Computed values

Formula, Space group, Case, measured, Functional, Remark, Result
Cu2HgSnSe2Te2, Fmm2, -, -, r2SCAN+rVV10, -, enthalpy of formation -0.22 eV/atom
SnGe3C2, Cm, at 8 GPa, -, PBEsol, -, density of electronic states g(E) within roughly 0.2 eV on either side of the Fermi level 0.268 states/eV per atom
hcp metallic lead, -, initial symmetry C2/m, -, HSE06, -, density of electronic states g(E) within roughly 0.2 eV on either side of the Fermi level 0.463 states/eV per atom; mean carrier speed at the Fermi energy 13.56 10⁵ m/s
ZnSc2In, Cmcm, -, -, HSEsol, -, calculated energy band gap 0.00 eV
gallium niobate, I-4, -, -, evGW0@PBEsol, -, calculated energy band gap 7.32 eV
YSc2In2N5, Imm2, -, -, PET-OMat-S (machine-learned potential), -, "G_Hill 99.74 GPa; modulus of elasticity (Hill average) 249.6 GPa; Hill-averaged Poisson ratio 0.251; speed of sound (longitudinal, polycrystalline) 6.945 km/s; transverse sound velocity vt of the polycrystalline aggregate 4.004 km/s; Debye temperature from elastic constants 566.2 K"
ZnAlAsS, R3m, -, -, LC-ωPBE, -, calculated lowest direct bandgap 6.970 eV
orthorhombic silver aluminum oxide, -, -, "a = 5.431, b = 6.98, c = 5.375 Å (diffraction, on the paper's own axes)", HSE06, -, cell parameter a 5.451 Å; b-axis lattice constant 6.976 Å; length of lattice vector c 5.406 Å; D_calc 5.391 g cm⁻³; mean nearest-neighbour distance 1.910 Å; average distance between O and its 2 nearest neighbours 1.761 Å
WAlS4, C2/m, -, -, rev-vdW-DF2, -, average volume per atom 18.4 Å³/atom
FeCu2Ga4, I4/mmm, -, -, HSE06, -, wavenumber of the lowest-lying optical phonon at the Brillouin zone centre (negative if imaginary) 76.42 cm-1
barium tin oxide, C2/m, -, BaSnO3 (Pm-3m): density 7.24 g/cm³, r2SCAN+rVV10, -, D_calc 6.137 g cm⁻³; mean nearest-neighbour distance 2.105 Å; cell parameter a 14.15 Å; b-axis lattice constant 3.359 Å; length of lattice vector c 7.274 Å; angle β between the conventional lattice vectors a and c 107.9 deg
Sr2CrO2Cl2, I4/mmm, -, -, PBEsol, not the ground state, bulk modulus B0 67 GPa
wurtzite ZnTe, P63mc, -0.75% biaxial strain in the (10-10) plane, unstrained ZnTe (P63mc): volume 27.59 Å³/atom (diffraction), PET-MAD-S 1.6 (machine-learned potential), -, average volume per atom 28.3 Å³/atom
ScInGa2N4, Cm, -, -, r2SCAN, -, mean distance d_avg of the 6 nearest atoms from the Ga site 2.184 Å
CdZn2Se3, P3m1, -, -, QSGW, -, calculated lowest direct bandgap 2.452 eV
Zr4CoCu, Cmmm, -, -, PBEsol, -, enthalpy of formation -0.17 eV/atom
Ba4Si3GeO12, P1, -, -, HSE06, -, bulk modulus B0 56 GPa
barium disilicide, P4332, "(001) biaxial strain, ε = +2.4%", -, vdW-DF-C09, -, wavenumber of the lowest-lying optical phonon at the Brillouin zone centre (negative if imaginary) 52.91 cm-1
SnGe2SiO8, Cmmm, -, -, LDA, -, enthalpy of formation -2.25 eV/atom
lanthanum sesquiselenide, R-3c, -, -, r2SCAN, without LO-TO splitting, maximum zone-center phonon frequency (no LO-TO splitting) 179 cm-1
ZrNb2AlC2, P63/mmc, -, -, LDA, -, density of electronic states g(E) within roughly 0.4 eV on either side of the Fermi level 0.314 states/eV per atom
tetragonal yttrium dicarbide, -, uniaxial strain ∥ [110]: -2%, "unstrained YC2 (CaC2 type (C11a), body-centred tetragonal, I4/mmm): band gap 0 eV (a metal, no gap)", HSE06, -, calculated energy band gap 0.00 eV
BaSiS3, C2/m, -, -, HSE06, -, calculated lowest direct bandgap 4.146 eV
rhombohedral potassium niobium oxide, -, "+1.5% [1-100] uniaxial strain, lateral dimensions fixed", "unstrained KNbO3 (Amm2): static permittivity 700 (293 K, approximate value)", r2SCAN, -, low-frequency dielectric constant 29.9
Hf3GeO8, C2/m, -, -, TASK, -, calculated energy band gap 3.93 eV
cadmium(II) oxide, F-43m, at 6 GPa, CdO (Fm-3m) at ambient pressure: smallest direct gap 2.3 eV (approximate), HSE06, -, calculated lowest direct bandgap 1.008 eV
Co2CrTe4, P-42m, -, -, rVV10, not the ground state, density of electronic states g(E) within roughly 0.2 eV on either side of the Fermi level 0.816 states/eV per atom; spin polarisation of the electronic states near the Fermi level 29.93 %; G_Hill 9.39 GPa; modulus of elasticity (Hill average) 25.13 GPa; second-order elastic constant C11 47.29 GPa; second-order elastic constant C12 8.56 GPa
As5P3, P3m1, uniaxial strain ∥ [11-20]: +2%, -, N12, -, density of electronic states g(E) within roughly 0.2 eV on either side of the Fermi level 0.132 states/eV per atom
Hg3SbI3, Pm, -, -, r2SCAN, -, wavenumber of the lowest-lying optical phonon at the Brillouin zone centre (negative if imaginary) 12.41 cm-1
GaAlAsSb, R3m, -, -, MGGAC, -, conduction-band effective mass 0.10 mₑ
In3GaAsP3, R3m, -, -, LDA, doubtful: the gap is so narrow that the bands may be crossed or inverted, calculated lowest direct bandgap 0.027 eV
PtCuIn4, I422, -, -, PBEsol, -, "second-order elastic constant C44 17.54 GPa; direction-averaged Drude plasma frequency 6.873 eV; in-plane Drude plasma frequency 7.014 eV; c-axis Drude plasma frequency 6.581 eV; product of resistivity and electron mean free path, averaged over directions 10.30 10⁻¹⁶ Ω m²; ρλ figure of merit for basal-plane transport 10.26 10⁻¹⁶ Ω m²"